DFT results

Fe₃Sb₄O₆F₆ (R3m)
functional: r2SCAN+U
mean Bader charge (Fe): 1.57 e
mean Bader charge (Sb): 2.05 e
mean Bader charge (O): -1.32 e
mean Bader charge (F): -0.83 e

yttrium scandium boride YScB₁₂ (P4/mmm)
functional: r2SCAN
wavelength (dip in reflectance): 660 nm
reflectance (dip in reflectance): 12 %

MnAl₃ intermetallic (P4₂/mnm)
functional: r2SCAN
absorption of a small sphere in water (400 to 700 nm): 8.6 μm²/μm³
absorption of a small sphere in water (700 to 1350 nm): 2.9 μm²/μm³

CrNi₁₅Zn₄ intermetallic (P4/mmm)
functional: r2SCAN
elastic constant (C11): 258 GPa
elastic constant (C12): 162 GPa
elastic constant (C13): 162 GPa
elastic constant (C33): 256 GPa
elastic constant (C44): 130 GPa
elastic constant (C66): 131 GPa

brucite Mg(OH)2 (P-3m1)
functional: r2SCAN+rVV10
field gradient Vzz (Mg): 0.57 ×10²¹ V/m²
field gradient's asymmetry (Mg): 0.00
quadrupole coupling size (Mg): 2.72 MHz
highest NQR line (Mg): 0.817 MHz
field gradient Vzz (O): 12.8 ×10²¹ V/m²
field gradient's asymmetry (O): 0.00
observed: quadrupole coupling 3.09 MHz (for Mg, for ²⁵Mg, by nuclear magnetic resonance)

Pr3Si2 (P4/mbm)
functional: r2SCAN
shear modulus: 38.3 GPa
Young's modulus: 96.2 GPa
Poisson ratio: 0.25
density: 5.84 g/cm³
hydrostatic bulk modulus: 64.6 GPa
universal anisotropy index: 0.19
observed: density 6.044 g/cm³ (X-ray)

yttrium manganese oxide YMnO₄ (I4₁/amd)
functional: r2SCAN+U
gap slope with pressure: 3.9 meV/GPa
computed gap slope with log volume: -0.52 eV
computed least direct gap slope with log volume: -1.00 eV
log moment slope with log volume: 0.24
hydrostatic bulk modulus: 132 GPa

C₁₀H₁₀ClCrNO₃ (P-1)
functional: r2SCAN+rVV10
volume: 10.6 Å³ per atom